Simulation summary

crystal, space group, case, functional, remark, result, observed
La₂Bi₂Ti₃O₁₂, "Fmm2, orthorhombic", -, r2SCAN, -, ΔH_f -2.99 eV atom⁻¹, -
DyB₂C₂, "P4/mbm, tetragonal", -, r2SCAN, 4f moments left out, magnetization M 0.00 μB/atom, -
RbSn2Br5, I4/mcm, -, r2SCAN+rVV10, -, atomic volume 31.9 Å3/atom, -
PdCrF₆, "P1̄, triclinic", -, r2SCAN, -, atomic volume 12.0 Å3/atom, -
MnC₃S, "C2/m, monoclinic", -, r2SCAN+rVV10, -, atomic volume 14.8 Å3/atom, -
InIBr, "C2/c, monoclinic", -, r2SCAN+rVV10, -, atomic volume 38.3 Å3/atom, -
lutetium oxychloride (LuOCl), "P3̄m1, trigonal", -, r2SCAN+rVV10, -, ΔH_f -3.46 eV atom⁻¹, LuOCl (phase not stated): formation enthalpy = -990 kJ/mol (298 K)
Tl4TeO5, I4/m, -, r2SCAN+rVV10, -, computed band gap 1.44 eV, -
lanthanum cobalt manganite (La₂CoMnO₆), "C2/m, monoclinic", -, PBE, -, maximum local moment m_max 2.55 μ_B; J_s 0.59 T; absolute value of the spin polarization at E_F 100 %; energy by which FM order is favored over the best competing order 3 meV per magnetic atom, "La2CoMnO6 (P21/c): saturation moment per atom = 0.568 μB (powder, 5 K, vibrating-sample magnetometry at 5 T)"
La₂CeO₄Te, "P4/mmm, tetragonal", -, PBE, -, magnetization M 0.00 μB/atom, -
TiAl₂Si, "P4/nmm, tetragonal", -, PBE, -, ΔH_f -0.37 eV atom⁻¹, -
Pt₃Tl₄Bi₂, "I4/mcm, tetragonal", -, r2SCAN, -, atomic volume 24.6 Å3/atom, -
Cs₃NaCoH₆, "R3̄m, rhombohedral", -, r2SCAN, -, ΔH_f -0.21 eV atom⁻¹, -
PdPtBr₄, "P1̄, triclinic", -, HSE06, -, computed lowest direct bandgap 2.05 eV, -
HfSeBr₂, "C2/m, monoclinic", -, HSE06, -, computed band gap 2.19 eV, -
LiBeN, P4/nmm, -, PBE, -, compression modulus 125 GPa, -
TaOI2, C2/m, -, r2SCAN+D4, -, mass per unit volume 6.83 g/cm³; formation energy ΔE_cp relative to the most competing phases -16 meV atom⁻¹, -
Y(CO₃)(OH)·H₂O, "P2₁, monoclinic", gap: HSE06, the Bethe-Salpeter equation (on r2SCAN's bands), -, BSE binding energy of the lowest singlet exciton 2.527 eV; splitting between the lowest singlet and the lowest bright exciton 1327 meV; ΔE_ST 279.8 meV, -
Fe2OsAs6, Pnnm, -, HSE06, -, computed band gap 1.24 eV, -
K₃AlZrBr₁₀, "P1, triclinic", -, r2SCAN, -, mass per unit volume 3.08 g/cm³; formation energy ΔE_cp relative to the most competing phases 25 meV atom⁻¹; E_coh 3.39 eV atom⁻¹, -
LiNiCuGa, F-43m, -, r2SCAN, -, compression modulus 118 GPa, -
Cs₂NiCl₆, "Fm3̄m, cubic", -, HSE06, -, computed band gap 1.88 eV, -
Ba5Ti3O11, Amm2, -, r2SCAN, -, magnetization M 0.00 μB/atom, -
KLu₂AuO₄, "P3̄m1, trigonal", -, r2SCAN+rVV10, -, ΔH_f -2.76 eV atom⁻¹, -
CrNbN₂, "P6̄m2, hexagonal", no spin, PBE, -, compression modulus 314 GPa, -
Nb₄Co₇Ga₂Ge₂, "P4̄2₁m, tetragonal", -, r2SCAN, -, atomic volume 13.4 Å3/atom, -
CaMg2FeH8, P-3m1, -, HSE06, -, computed band gap 3.58 eV, -
lithium beryllium phosphate (LiBePO₄), "I4̄, tetragonal", -, PBE, -, atomic volume 10.1 Å3/atom, -
KSb(AsO₄)₂, "P3̄m1, trigonal", -, PBE, -, ΔH_f -1.26 eV atom⁻¹, -
MgFe5As3, P4/nmm, -, r2SCAN, the magnetic order is undecided, maximum local moment m_max 3.01 μ_B; J_s 0.00 T; absolute value of the spin polarization at E_F 0.0 %; energy by which FM order is favored over the best competing order -3 meV per magnetic atom, -
Ni4Co3MnO8, R-3m, -, r2SCAN, -, maximum local moment m_max 4.06 μ_B; J_s 0.47 T; energy by which FM order is favored over the best competing order -134 meV per magnetic atom, -
K₂Ni₃F₉, "P3̄m1, trigonal", -, r2SCAN+U, -, atomic volume 12.9 Å3/atom, -